First-principles data

Compound	Space group	Case	measured	Theory	Remark	Result
RhSiTa	#62	-	a = 6.366, b = 3.747, c = 7.298 Å (diffraction, on the paper's own axes)	DFT (r2SCAN)	-	a-axis lattice constant 6.378 Å; b-axis length 3.739 Å; length of lattice vector c 7.292 Å
neptunium trichloride	#176	-	a = 7.42, c = 4.282 Å (hexagonal), density 5.58 g/cm³ (given as specific gravity)	DFT (PBEsol)	-	a-axis lattice constant 7.291 Å; length of lattice vector c 4.212 Å; crystal density 5.881 g/cm3; nearest-neighbor distance averaged over all atoms 2.856 Å; shortest interatomic contact 2.856 Å
ordered Mg0.25Hg0.5Zn0.25Te	#160	-	-	DFT (r2SCAN)	-	a-axis lattice constant 4.553 Å; length of lattice vector c 44.54 Å
NiTa2Se6	-	Bi substituting for Se (site 2 of 3) in a sheet, 1 in 18	-	DFT (r2SCAN)	-	a-axis lattice constant 3.403 Å; b-axis length 18.59 Å; thickness between the outermost atoms 3.812 Å; average distance from the dopant site to its 3 nearest neighbors 2.871 Å; relative change in area per atom -0.006 %
Al3AuGe2Y3	#157	Lu_Y defect, 1 in 9	-	DFT (r2SCAN)	-	a-axis lattice constant 7.033 Å; length of lattice vector c 4.241 Å; average distance from the dopant site to its 15 nearest neighbors 3.270 Å; ΔV/V (per-atom volumes) -0.593 %
InSiTe3	P-31m	Sr substituting for In, 1 in 6	-	rVV10	-	a-axis lattice constant 7.238 Å; length of lattice vector c 7.279 Å; average distance from the dopant site to its 6 nearest neighbors 3.260 Å; ΔV/V (per-atom volumes) 2.161 %
Te4Ti5	#87	-	a = 10.16, c = 3.77 Å (Te4Ti5 type)	DFT (PBEsol)	-	a-axis lattice constant 10.08 Å; length of lattice vector c 3.658 Å; crystal density 6.694 g/cm3; nearest-neighbor distance averaged over all atoms 2.767 Å; mean interatomic distance between titanium and its 7 nearest neighbouring atoms 2.820 Å
GaNi2Sc3	#123	Co_Ni defect, 1 in 8	-	DFT (r2SCAN)	-	a-axis lattice constant 3.200 Å; length of lattice vector c 9.708 Å; average distance from the dopant site to its 8 nearest neighbors 2.725 Å; ΔV/V (per-atom volumes) -0.340 %
Ni5PPt6	#71	-	-	DFT (r2SCAN)	-	a-axis lattice constant 3.943 Å; b-axis length 6.991 Å; length of lattice vector c 11.49 Å; crystal density 15.68 g/cm3; nearest-neighbor distance averaged over all atoms 2.530 Å; shortest interatomic contact 2.491 Å
IGZO	#160	Fe_In defect, 1 in 4	-	hybrid DFT (HSE06)	-	a-axis lattice constant 3.282 Å; length of lattice vector c 25.75 Å; average distance from the dopant site to its 6 nearest neighbors 2.077 Å; ΔV/V (per-atom volumes) -1.888 %
cadmium pyroborate	#2	-	a = 3.449, b = 6.36, c = 9.95 Å (X-ray structure determination, on the paper's own axes)	hybrid DFT (HSE06)	-	a-axis lattice constant 3.476 Å; b-axis length 6.402 Å; length of lattice vector c 9.941 Å
Nb3Te8V	#166	-	-	rVV10	not the ground state	a-axis lattice constant 7.447 Å; length of lattice vector c 21.18 Å; crystal density 6.615 g/cm3; nearest-neighbor distance averaged over all atoms 2.803 Å; mean interlayer spacing ⟨d⟩ 7.058 Å
CHf3N4Zr2	#12	Pb_Zr defect, 1 in 6	-	DFT (r2SCAN)	-	a-axis lattice constant 5.646 Å; b-axis length 3.260 Å; length of lattice vector c 13.54 Å; average distance from the dopant site to its 6 nearest neighbors 2.515 Å; ΔV/V (per-atom volumes) 2.846 %
Sn4Te5	P-3m1	S substituting for Te (site 1 of 3), 20% S	-	r2SCAN+rVV10	-	a-axis lattice constant 4.271 Å; length of lattice vector c 17.15 Å; average distance from the dopant site to its 6 nearest neighbors 2.910 Å; ΔV/V (per-atom volumes) -5.512 %
Ga3Y4Zn	#25	Sn_Ga defect (site 3 of 3), 1 in 12	-	DFT (r2SCAN)	-	a-axis lattice constant 4.093 Å; b-axis length 4.316 Å; length of lattice vector c 10.95 Å; average distance from the dopant site to its 2 nearest neighbors 2.728 Å; ΔV/V (per-atom volumes) 1.023 %
CsCuNa2S2	#139	-	-	DFT (PBEsol)	-	a-axis lattice constant 4.926 Å; length of lattice vector c 13.52 Å; crystal density 3.102 g/cm3; nearest-neighbor distance averaged over all atoms 2.556 Å; shortest interatomic contact 2.100 Å
Ge2Si3C3	Pm	Ga substituting for Ge (site 2 of 2), 1 in 8	-	DFT (r2SCAN)	-	a-axis lattice constant 4.807 Å; b-axis length 3.143 Å; length of lattice vector c 6.877 Å; average distance from the dopant site to its nearest neighbor 2.039 Å; ΔV/V (per-atom volumes) -0.260 %
O5RuW	#38	-	-	DFT (r2SCAN)	-	a-axis lattice constant 3.736 Å; b-axis length 3.922 Å; length of lattice vector c 12.35 Å
ordered W0.75Mo0.25	#129	-	-	DFT (r2SCAN)	-	a-axis lattice constant 3.162 Å; length of lattice vector c 12.67 Å; crystal density 16.97 g/cm3; nearest-neighbor distance averaged over all atoms 2.739 Å; shortest interatomic contact 2.735 Å
RhNiP	P4/nmm	-	-	DFT (r2SCAN)	-	a-axis lattice constant 3.491 Å; length of lattice vector c 5.831 Å; crystal density 8.998 g/cm3; nearest-neighbor distance averaged over all atoms 2.251 Å; shortest interatomic contact 2.244 Å
CaY3Bi4	P2/c	-	-	DFT (r2SCAN)	-	a-axis lattice constant 7.805 Å; b-axis length 9.007 Å; length of lattice vector c 7.774 Å; crystal density 7.368 g/cm3; nearest-neighbor distance averaged over all atoms 3.154 Å; conventional-cell β 109.5 °
CaCu9Sc2	#12	-	-	DFT (r2SCAN)	-	a-axis lattice constant 8.701 Å; b-axis length 5.024 Å; length of lattice vector c 8.566 Å
Al5Ni2Zr	#12	Hf_Zr defect, 1 in 4	-	DFT (r2SCAN)	-	a-axis lattice constant 5.643 Å; b-axis length 5.642 Å; length of lattice vector c 7.758 Å; average distance from the dopant site to its 12 nearest neighbors 2.886 Å; ΔV/V (per-atom volumes) -0.343 %
Mo3Ni2O8	#186	Li_Ni defect (6-fold site), 1 in 4	-	DFT (PBEsol)	doubtful: the cells may differ in a second way, such as a distortion that only some of them made, so their differences needn't come from the stated change	a-axis lattice constant 5.716 Å; length of lattice vector c 10.27 Å; average distance from the dopant site to its 6 nearest neighbors 2.227 Å; ΔV/V (per-atom volumes) 5.213 %